## tetragonal MgHfO3 (P4mm, No. 99)
GW (G0W0@PBE) results
calculated E_gap: 3.48 eV

## hexagonal InS (P-6m2, No. 187)
rSCAN results
calculated E_gap: 1.10 eV
experiment: InS (Pnnm): band gap = 1.9 eV (single crystal, 300 K, optical measurements)

## orthorhombic ZrNBr (Cmmm, No. 65), pressure: 6 GPa
HSE03 results
calculated E_gap: 0.00 eV

## hexagonal La2O3 (P-3m1, No. 164)
GW (G0W0@PBE) results
calculated E_gap: 5.46 eV
experiment: band gap = 6.0 eV (approximate)

## Cu2O (Pn-3m), +2.4% biaxial strain in the (110) plane, other dimensions held
HSE06 results
calculated E_gap: 1.80 eV
experiment: unstrained Cu2O (Pn-3m): band gap = 2.17 eV (0 K)

## CaO
PBEsol results
calculated E_gap: 3.56 eV
experiment: band gap = 7.0 eV

## hexagonal CeYNi6B4 (P6/mmm, No. 191)
r2SCAN results
calculated E_gap: 0.00 eV

## tetragonal Pb2HfTiO6 (P4/mmm, No. 123)
PBE results
calculated E_gap: 1.67 eV

## TiScO3 (R3c), on the lattice of TiInO3
LDA results
calculated E_gap: 0.00 eV

## perovskite LuCrO3
PBEsol results
remark: not the ground state
calculated E_gap: 1.10 eV

## wurtzite GaAs (P63mc, No. 186), +3.6% uniaxial strain parallel to [0001]
B3LYP results
calculated E_gap: 1.25 eV
experiment: unstrained GaAs (phase not stated): band gap = 1.43 eV (E0 gap)

## monoclinic YAl2BN4 (Pm, No. 6)
PBE0 results
calculated E_gap: 3.80 eV

## monoclinic CdHg5Te6 (C2, No. 5)
LDA results
calculated E_gap: 0.25 eV

## α-CsSnI3 (Pm-3m), +0.8% uniaxial strain along [001]
HSE06 results
calculated E_gap: 0.79 eV

## trigonal Zn3SSeTe (P3m1, No. 156), (0001) in-plane biaxial strain of -0.5%
PBEsol+D3 results
calculated E_gap: 0.26 eV

## hexagonal SiC (P63/mmc, No. 194)
PBEsol results
calculated E_gap: 0.00 eV
experiment: SiC (α (mainly 6H), P63mc): band gap = 2.86 eV (298 K)